DFT-r2SCAN gives Bi substituting for Ge (4-fold site) in Ba2Cu4SnGe3 (space group C222) (1 in 9) a lattice constant a of 6.313 Å, a lattice constant b of 6.339 Å, a lattice constant c of 10.60 Å, a mean distance from the doped site to its 4 nearest neighbours of 2.851 Å and a change in volume per atom of 2.178 %.
DFT-HSE06 predicts that monoclinic Bi1 O6 Sc1 Sr2 (space group No. 14) has a calculated band gap of 3.9 eV.
DFT-r2SCAN predicts that neutral antisite aluminum on the hafnium sublattice in tetragonal Al2 Hf2 Ni3 Pd1 (space group No. 115) (32-atom supercell) has a density of states within about 0.4 eV of the Fermi level of 0.566 states/eV per atom.
DFT-PBEsol gives thallium on the mercury site (site 1 of 3) in orthorhombic Cd1 Hg6 Se1 Te6 (space group No. 44) (1 out of 12) a substitution energy of 0.5 eV.
DFT-PBEsol gives a hexagonal ordered Hf0.5Zr0.5N(11-20) slab (space group No. 187) (9.4 Å thin film) a work function of 3.9 eV.
HISS predicts that neutral antisite manganese on the vanadium sublattice (next to 1 Cr, 4 Mn and 9 V) in tetragonal Cr1 Mn1 V4 (space group No. 123) (24-atom supercell) has a density of states within about 0.4 eV of the Fermi level of 0.571 states/eV per atom.
rVV10 gives a free-standing 2D crystal of orthorhombic At (space group No. 64) (2L) a calculated band gap of 0.5 eV.
PBEsol+D3(BJ) predicts that selenium on the fluorine site (next to 8 F and 4 La) in tysonite LaF3 (space group No. 165) (1 out of 18) has a calculated widest gap near the Fermi level of 2.674 eV and a calculated gap between filled and empty levels of 0.613 eV. Experiment gives undoped LaF3 (P-3c1) an optical gap of 10.1 eV (295 K, synchrotron VUV absorption edge).
DFT-r2SCAN predicts that a monoclinic C5 Ta3 V2(100) slab (space group No. 12) (17.7 Å thin film) has a work function of 4.2 eV.
DFT-HSE06 predicts that a tetragonal Ga2 Pt4 Sr1(001) slab (space group No. 136) (10.0 Å thin film) (remark: doubtful: it includes the strain energy of another functional's geometry) has a surface energy of 1.4 J/m2.
vdW-DF2 predicts that In2GaAs2Sb (space group C2/m) has a calculated band gap of 0.0 eV.
PET-OMAD-S (machine-learned potential) predicts that RbCl3 (space group R-3m) has an energy of formation of -1.1 eV/atom.
DFT-PBEsol predicts that tetragonal ordered TaW0.5Mo0.5 (space group No. 123) has a density of states within about 0.2 eV of the Fermi level of 0.674 states/eV per atom and a mean Fermi velocity of 6.701 10⁵ m/s.
r²SCANh gives orthorhombic ordered In0.2Al0.4Ga0.4Sb (space group No. 44) (remark: doubtful: it includes the strain energy of another functional's geometry) an energy of mixing from InAl4Sb5 and InGa4Sb5 in the Imm2 structure of 2.968 meV/atom.
rMS-RPBEl predicts that neutral antisite magnesium on the rhodium sublattice (14-fold site) in rhombohedral Mg1 Rh4 Zr3 (space group No. 166) (32 atoms per supercell, pure elements as reference) (remark: doubtful: it includes the strain energy of another functional's geometry) has a defect formation energy of 1.8 eV.
r²SCAN+rVV10 gives cubic Rh1 Sc2 Zn1 (space group No. 225) a volume of 17 Å³/atom.